Computed values

Q: What does r2SCAN meta-GGA give for Sr3Sm2Si3O12 [Ia-3d]?
A: The volume is 13.7 Å3/atom.

Task: estimate the r²SCAN+U+rVV10 result for double perovskite WCrCa2O6.
Answer: theoretical bandgap energy 0.91 eV

Task: estimate the HSE06 hybrid DFT result for NbLi3O4 [#215].
Answer: ΔH_f -2.47 eV atom⁻¹

Q: What does r2SCAN meta-GGA give for SnPt2U2 [#136]?
A: The density ρ is 14.51 g cm⁻³, the energy above the lowest-energy combination of other phases is -31 meV atom⁻¹, the cohesive energy (E_coh) is 5.94 eV atom⁻¹ and the electronic density of states at the Fermi level N(E_F) is 0.77 per eV per atom.

Task: estimate the r2SCAN meta-GGA result for FeNi3Na4O8 [#12].
Answer: largest local moment 3.07 μB, magnetization 0.00 T and E(lowest non-FM order) − E(FM) -37 meV per magnetic atom

In experiments on CoTe (P63/mmc), the density is 8.8 g/cm³ (hexagonal, 298 K).
Q: What does r²SCAN+rVV10 give for CoTe [#194]?
A: The density ρ is 8.45 g cm⁻³, the energy above the lowest-energy combination of other phases is 83 meV atom⁻¹, the cohesive energy (E_coh) is 3.81 eV atom⁻¹ and the electronic density of states at the Fermi level N(E_F) is 0.31 per eV per atom.

Q: What does r²SCAN+rVV10 give for CdMgSiS4 [#82]?
A: The volume is 22.2 Å3/atom.

Experiment gives MnBr2 (P-3m1) a formation enthalpy of -92 kcal/mol (298 K, from Mn(s) and liquid Br2, evaluated from literature data).
Task: estimate the r²SCAN+rVV10 result for MnBr2 [#162].
Answer: ΔH_f -1.18 eV atom⁻¹

Q: What does r²SCAN+U give for FeAcO3 [#74]?
A: The ΔH_f is -2.85 eV atom⁻¹.

Task: estimate the r2SCAN meta-GGA result for A15 RhV3.
Answer: density ρ 7.94 g cm⁻³, energy above the lowest-energy combination of other phases -57 meV atom⁻¹, cohesive energy (E_coh) 5.23 eV atom⁻¹ and electronic density of states at the Fermi level N(E_F) 0.50 per eV per atom

Q: What does r²SCAN+rVV10 give for SrLaNiO4 [I4mm]?
A: The volume is 12.8 Å3/atom.

Task: estimate the DD-r²SCANH result for BPS3 [P213].
Answer: theoretical bandgap energy 4.33 eV

Q: What does r2SCAN meta-GGA give for PtTl2S2 [#71]?
A: The compression modulus is 43 GPa.

Experimentally, PtO2 (Pa-3) has a bulk modulus of 314 GPa.
Q: What does r2SCAN meta-GGA give for pyrite-type PtO2?
A: The compression modulus is 289 GPa.

Q: What does r2SCAN meta-GGA give for cubic perovskite UKO3?
A: The net spin moment is 0.00 Bohr magnetons per atom.

Q: What does r²SCAN+rVV10 give for TaAgTl2S4 [#8]?
A: The elastic shear modulus is 8 GPa and the Young's modulus of elasticity is 20 GPa.

Q: What does r²SCAN+rVV10 give for AlRbGe2O6 [#12]?
A: The ΔH_f is -2.28 eV atom⁻¹.

Q: What does r2SCAN meta-GGA give for CuZrF6 [I4/m] (remark: the magnetic order is undecided)?
A: The largest local moment is 0.81 μB, the magnetization is 0.00 T and the E(lowest non-FM order) − E(FM) is -1 meV per magnetic atom.

Task: estimate the r2SCAN meta-GGA result for In2YN3 [#36].
Answer: ΔH_f -0.64 eV atom⁻¹

Task: estimate the r2SCAN meta-GGA result for ScLiGe2O6 [#26].
Answer: net spin moment 0.00 Bohr magnetons per atom

Q: What does r2SCAN meta-GGA give for Be2U4C3 [#166]?
A: The density ρ is 14.16 g cm⁻³, the cohesive energy (E_coh) is 6.01 eV atom⁻¹ and the electronic density of states at the Fermi level N(E_F) is 1.056 per eV per atom.

Task: estimate the r²SCAN+U result for Fe2Rb7F11 [#139] (remark: the magnetic order is undecided).
Answer: net spin moment 0.00 Bohr magnetons per atom

Task: estimate the r2SCAN meta-GGA result for BeW2GdB5 [#194] (remark: the magnetic order is undecided).
Answer: largest local moment 6.97 μB, magnetization 0.00 T, absolute value of the spin polarization at E_F 0.0 % and E(lowest non-FM order) − E(FM) -2 meV per magnetic atom

Task: estimate the r2SCAN meta-GGA result for cubic RhLiO2.
Answer: density ρ 6.18 g cm⁻³, energy above the lowest-energy combination of other phases 8 meV atom⁻¹ and cohesive energy (E_coh) 4.59 eV atom⁻¹